DFT results

trigonal MgCd₂SeTe₂ in P3m1, Sb substituting for Te (Sb_Te) (site 4 of 4), 1 in 12 | DFT-r2SCAN | a 4.490 Å | c lattice constant 22.19 Å | average of the 4 shortest interatomic distances from the doping site 2.760 Å | relative change in volume per atom -0.215 %
tetragonal MnPd₉Au₂ in P4/mmm, Ni substituting for Au (Ni_Au), 1 in 8 | DFT-r2SCAN | a 3.925 Å | c lattice constant 11.85 Å | average of the 12 shortest interatomic distances from the doping site 2.744 Å | relative change in volume per atom -0.701 %
CdC2O4 in P21/c | DFT-HSE06 | a 5.923 Å | b 5.403 Å | c lattice constant 6.490 Å
Ca2Pd3Zn in R-3m, Y substituting for Ca, 1 in 8 | DFT-r2SCAN | a 5.598 Å | c lattice constant 12.36 Å | average of the 16 shortest interatomic distances from the doping site 3.201 Å | relative change in volume per atom 0.037 %
tetragonal YMnCrSi₂ in I4̄m2 | DFT-PBEsol | a 3.867 Å | c lattice constant 10.36 Å
monoclinic calcium metatantalate in C2/m | DFT-HSE06 | a 9.982 Å | b 3.821 Å | c lattice constant 7.266 Å
LaPt4Au8 in I4/mmm, Ag substituting for Pt, 25% Ag | DFT-r2SCAN | a 9.268 Å | c lattice constant 5.668 Å | average of the 10 shortest interatomic distances from the doping site 2.814 Å | relative change in volume per atom 0.795 %
rhombohedral BiFeO3 in R3c, Lu substituting for Bi, 1 in 8 | DFT-r2SCAN | a 5.546 Å | c lattice constant 13.83 Å | average of the 6 shortest interatomic distances from the doping site 2.277 Å | relative change in volume per atom -1.415 %
wolframite-type scandium tantalate in P2/c, Ga substituting for Ta (Ga_Ta), 1 in 4 | DFT-HSE06 | a 4.769 Å | b 5.700 Å | c lattice constant 5.125 Å | average of the 6 shortest interatomic distances from the doping site 1.980 Å | relative change in volume per atom -0.063 %
B2 NiMn in Pm3̄m | DFT-r2SCAN | a 2.919 Å [lab value: a = 2.98 Å (diffraction)]
triclinic LuAlNb₂O₈ in P1, Ta substituting for Nb (Ta_Nb) (6-fold site), 1 in 6 | DFT-HSE06 | a 3.858 Å | b 6.645 Å | c lattice constant 6.780 Å | average of the 6 shortest interatomic distances from the doping site 2.022 Å | relative change in volume per atom -0.032 %
tetragonal TaW₄ in I4/m | DFT-r2SCAN | a 7.139 Å | c lattice constant 3.187 Å | mass density 18.74 g/cm3 | mean nearest-neighbor separation 2.753 Å | shortest nearest-neighbor distance 2.745 Å
Y3NiAl3Ge2 in P-62m | DFT-r2SCAN | a 6.938 Å | c lattice constant 4.161 Å | mass density 5.281 g/cm3 | mean nearest-neighbor separation 2.704 Å | shortest nearest-neighbor distance 2.606 Å [lab value: a = 6.948, c = 4.157 Å (ordered Fe2P-type variant)]
PuSb in Fm-3m, W substituting for Pu, 12.5% W | DFT-PBEsol | a 6.060 Å | average of the 6 shortest interatomic distances from the doping site 2.843 Å | relative change in volume per atom -4.619 %
monoclinic Hf₂Ta₄C₅ in C2/m | DFT-r2SCAN | a 5.996 Å | b 3.460 Å | c lattice constant 14.22 Å
tetragonal ZrNb₄Mn₅ in P4/mmm | DFT-PBEsol | a 3.045 Å | c lattice constant 15.29 Å | mass density 8.637 g/cm3 | mean nearest-neighbor separation 2.617 Å | shortest nearest-neighbor distance 2.587 Å